{"formula": "orthorhombic potassium triniobate", "sg": "Cmcm", "xc": "PBE", "highest phonon at Γ with LO-TO splitting [cm⁻¹]": 964}
{"formula": "cubic caesium lead chloride", "xc": "r2SCAN", "formation energy [eV per atom]": -1.8}
{"formula": "AlB2-type chromium diboride", "xc": "PBEsol", "spin moment of Cr [μB]": 1.02, "experiment": "ordered moment = 0.5 μB (hexagonal C32 (AlB2-type), single crystal, for Cr, neutron scattering)"}
{"formula": "cadmium tin diphosphide chalcopyrite", "xc": "r²SCAN+D3", "lattice constant a [Å]": 5.904, "lattice constant c [Å]": 11.537, "experiment": "a = 5.9, c = 11.52 Å"}
{"formula": "cubic thallium vanadium sulfide", "sg": "I-43m", "xc": "OFR2", "lattice constant a [Å]": 7.492, "experiment": "a = 7.504 Å (diffraction)"}
{"formula": "A15 V3Ge", "xc": "RPBE", "net magnetic moment [μB per atom]": 0.0}
{"formula": "Ag8SnSe6", "sg": "Pmn21", "xc": "BLYP", "remark": "it relaxed far from the starting structure", "volume [Å³ per atom]": 27, "experiment": "volume = 22.80 Å³/atom (diffraction)"}
{"formula": "tetragonal Ti10SrBa9O30", "sg": "P4", "xc": "PBE0", "formation energy [eV per atom]": -3.3}
{"formula": "Ruddlesden-Popper distrontium titanate", "sg": "I4/mmm", "xc": "rVV10", "remark": "without LO-TO splitting", "highest zone-center phonon frequency [cm⁻¹]": 537, "experiment": "highest zone-centre phonon = 578 cm⁻¹ (powder, Raman)"}
{"formula": "RbPb2Cl5", "sg": "P21/c", "xc": "vdW-DF-cx", "formation energy [eV per atom]": -1.5}
{"formula": "δ-AuSn", "sg": "P63/mmc", "xc": "PBE", "formation energy [eV per atom]": -0.2, "experiment": "formation enthalpy = -30.5 kJ/mol (at 273 K, by metal solution calorimetry)"}
{"formula": "orthorhombic chromous orthosilicate", "sg": "Fddd", "xc": "LDA", "remark": "it relaxed far from the starting structure", "formation energy [eV per atom]": -2.2}
{"formula": "triclinic Ta2Tl4S11", "sg": "P-1", "case": "using the r2SCAN-rVV10 relaxed structure", "xc": "r²SCAN0", "calculated least direct gap [eV]": 3.04}
{"formula": "half-Heusler CoHfSb", "sg": "F-43m", "xc": "r²SCANh", "isotropic shear modulus [GPa]": 95.9, "isotropic Young's modulus [GPa]": 239, "isotropic Poisson's ratio": 0.248, "elastic constant C11 [GPa]": 314, "elastic constant C12 [GPa]": 80.9, "elastic constant C13 [GPa]": 80.9, "experiment": "Young's modulus = 192 GPa (sound velocities)"}
{"formula": "rock-salt PbSe", "sg": "Fm-3m", "xc": "HSEsol", "highest phonon at Γ with LO-TO splitting [cm⁻¹]": 148, "LO phonon at Γ [cm⁻¹]": 148, "experiment": "zone-centre LO phonon = 133 cm⁻¹ (NaCl type, 300 K)"}
{"formula": "monoclinic nickel tungsten oxide", "sg": "P2/c", "xc": "HSEsol", "volume [Å³ per atom]": 10, "experiment": "volume = 10.65 Å³/atom (diffraction)"}
{"formula": "C14 Cr2Ti", "sg": "P63/mmc", "xc": "MS2", "volume [Å³ per atom]": 13, "experiment": "volume = 14.05 Å³/atom (diffraction)"}
{"formula": "monoclinic CuCdSe2O6", "sg": "P21/c", "xc": "r²SCANh", "formation energy [eV per atom]": -1.0}
{"formula": "OsAl2", "sg": "I4/mmm", "xc": "AM05", "formation energy [eV per atom]": -0.5}
{"formula": "delafossite copper(I) ferrite", "sg": "R-3m", "xc": "r²SCAN+U", "volume [Å³ per atom]": 11, "experiment": "volume = 11.41 Å³/atom (diffraction)"}
{"formula": "LuNi2B2C", "sg": "I4/mmm", "xc": "r²SCAN, at 300 K with vibrations", "volume [Å³ per atom]": 11}
{"formula": "trigonal Ag2RbSbS4", "sg": "P3221", "xc": "r²SCAN, corrected for spin-orbit coupling", "formation energy [eV per atom]": -0.5}
{"formula": "cubic Laves phase Ir2Ho", "xc": "BLYP", "lattice constant a [Å]": 7.672, "experiment": "a = 7.503 Å (diffraction)"}
{"formula": "orthorhombic BeSiN2", "sg": "Pna21", "xc": "BLYP", "calculated band gap [eV]": 5.5}